We ran PBEsol on trigonal Li2FeP2S6 in P312 (ε_biax = +0.5% in the (0001) plane) and found that its V/N is 18.1 Å^3/atom.
We ran LDA on CdGa5P4 in R3m and found that its V/N is 20.7 Å^3/atom.
When tetragonal LaInN2 in P4/mmm is calculated with r2SCAN, the V/N is 16.0 Å^3/atom.
When 2H-WSSe in P63mc is calculated with LDA+SOC, the V/N is 18.2 Å^3/atom.
We ran SevenNet-0 (machine-learned potential) on La4PbSb2 in I-42d (+2.4% biaxial strain in the (001) plane) and found that its V/N is 34.4 Å^3/atom.
When orthorhombic ZrTiSi2 in Pmc21 ([001] axis strained uniaxially by -1%) is calculated with r2SCAN, the V/N is 16.2 Å^3/atom.
We ran PBE on rhombohedral magnesium hafnate in R32 and found that its V/N is 11.9 Å^3/atom.
When monoclinic Mg3Al4 in C2/m is calculated with LDA, the V/N is 18.1 Å^3/atom.
When rhombohedral In3AlO6 in R3 (ε_biax = -1% in the (10-10) plane) is calculated with LDA, the V/N is 11.1 Å^3/atom.
Experimentally, LiHg (Pm-3m) has a volume of 17.76 Å³/atom (diffraction). When CsCl-type LiHg in Pm-3m is calculated with PBE, the V/N is 18.6 Å^3/atom.
When tetragonal La2AuAgSb4 in P-4m2 is calculated with r2SCAN, the V/N is 26.6 Å^3/atom.
We ran PBEsol on cubic Sn3SiC4 in P-43m (ε_biax = +1% in the (001) plane) and found that its V/N is 14.5 Å^3/atom.